DFT results

fluorite-type BaBr$_{2}$ by HSE06+BSE => E$_{B}$ of the lowest-lying direct exciton 0.635 eV, refractive index n at 589 nm with electron-hole interaction 1.984; vs lab value: BaBr2 (orthorhombic, Pnma): refractive index 1.75 (at 589 nm)
ScY$_{3}$C$_{2}$Se$_{2}$ (P3m1, No. 156) by optB88-vdW => DOS near E$_{F}$ (about ±0.2 eV) 0.055 states/eV per atom
Zn$_{4}$Pt$_{3}$Rh (P4/mmm, No. 123), +3% shear strain between [100] and [001] by DFT-r2SCAN => minimum optical phonon frequency ω$_{min}$ at the Γ point (imaginary modes negative) 70.63 cm^-1
Y$_{2}$NS (R3m, No. 160) by DFT-r2SCAN => basal-plane ρλ 14.37 10⁻¹⁶ Ω m², product of resistivity and electron mean free path along the c direction 50.21 10⁻¹⁶ Ω m²
Cd$_{4}$Mg$_{2}$S$_{3}$Se$_{3}$ (P3m1, No. 156), +2% biaxial strain in the (0001) plane, other dimensions held by r²SCAN0 => calculated direct gap E$_{g}$,dir 2.937 eV
Si$_{3}$GeSn$_{2}$ (I-4m2, No. 119), +3% biaxial strain in the (001) plane, other dimensions held by B3LYP => calculated bandgap energy 0.7 eV
F (P6$_{3}$/m, No. 176), at 2 GPa by HSE06+D3 => calculated direct gap E$_{g}$,dir 6.566 eV
perovskite TaKO$_{3}$, +5.4% shear strain between [001] and [110] by DFT-PBEsol => strain energy per atom 11.50 meV/atom, shearing stress (τ) 5.396 GPa
InCd$_{9}$Sb$_{2}$ (P-3m1, No. 164) by DFT-HSE06 => V/N 24 Å³/atom
NaBO$_{2}$ (Cmc2$_{1}$, No. 36) by DFT (LDA) (remark: doubtful: it relaxed to a cell whose proportions differ from the given one's by over 8%) => V/N 12 Å³/atom; vs lab value: NaBO2 (R-3c): volume 11.08 Å³/atom (diffraction)
Al$_{3}$YO$_{6}$ (R3, No. 146), +2.25% uniaxial strain along [0001] by DFT-r2SCAN => ε$_{s}$ 14
PtTiSSe$_{3}$ (Pm, No. 6), -0.75% biaxial strain in the (100) plane by BEEF-vdW => calculated bandgap energy 0.4 eV
TlSrCsI$_{6}$ (P312, No. 149) by DFT-PBEsol (remark: doubtful) => relative permittivity ε$_{r}$ (electronic contribution, averaged over directions) 3.968, long-wavelength index of refraction (isotropic average) 1.992
AgNi$_{2}$Ta (P4/mmm, No. 123) by DFT-HSE06 => calculated bandgap energy 0.0 eV
Sn$_{2}$GaAuBa (I4mm, No. 107) by DFT-HSE06 => calculated bandgap energy 0.0 eV
NiCo$_{3}$F$_{4}$Br$_{4}$ (Cm, No. 8) by DFT-r2SCAN (remark: doubtful: it includes the strain energy of another functional's geometry) => alloy formation enthalpy from the P21/m parent compounds CoFBr and NiFBr 1.910 meV/atom
orthorhombic VInO$_{4}$, +1.5% shear strain between [010] and [001] by SOGGA11-X => calculated bandgap energy 7.0 eV
Ru$_{2}$FeNb$_{9}$ (C2/m, No. 12) by DFT-PBEsol => mass per unit volume 9.413 g/cc, nearest-neighbor distance averaged over all atoms 2.738 Å, unit-cell parameter a 9.013 Å, lattice parameter b 6.357 Å, lattice parameter c 7.103 Å, conventional unit-cell parameter β 108.5 deg
AgAuMgBa (R3m, No. 160) by DFT-PBEsol => intrinsic resistivity at 300 K 17 μΩ-cm
Rb2LiZrOF5 (I4mm) by optPBE-vdW (remark: doubtful) => hole effective mass m$_{h}$* harmonically averaged over directions 2.911 m_e
MgCd$_{2}$STe$_{2}$ (Cm, No. 8) by DFT-r2SCAN => mass per unit volume 4.791 g/cc, nearest-neighbor distance averaged over all atoms 2.605 Å, unit-cell parameter a 14.72 Å, lattice parameter b 4.458 Å, lattice parameter c 6.246 Å, conventional unit-cell parameter β 114.9 deg
AlBN$_{2}$ (R3m, No. 160), +3% biaxial strain in the (0001) plane, other dimensions held by SOGGA11 => strain energy per atom 25.98 meV/atom, average in-plane stress (tensile positive) 16.45 GPa
ZrTe2 (R-3m), +2.4% uniaxial strain along [11-20], other dimensions held by r²SCAN+D3(BJ) => nearest-neighbor distance averaged over all atoms 2.904 Å, smallest first-neighbour distance of tellurium 2.904 Å, maximum distance from Te to its first-shell neighbors 2.919 Å
ordered In$_{0.2}$Al$_{0.8}$Sb$_{0.2}$As$_{0.8}$ (R3m, No. 160) by DFT-HSE06 => unit-cell parameter a 4.145 Å, lattice parameter c 50.88 Å, mass per unit volume 4.239 g/cc, nearest-neighbor distance averaged over all atoms 2.496 Å, smallest first-neighbour distance of antimony 2.598 Å, maximum distance from Sb to its first-shell neighbors 2.659 Å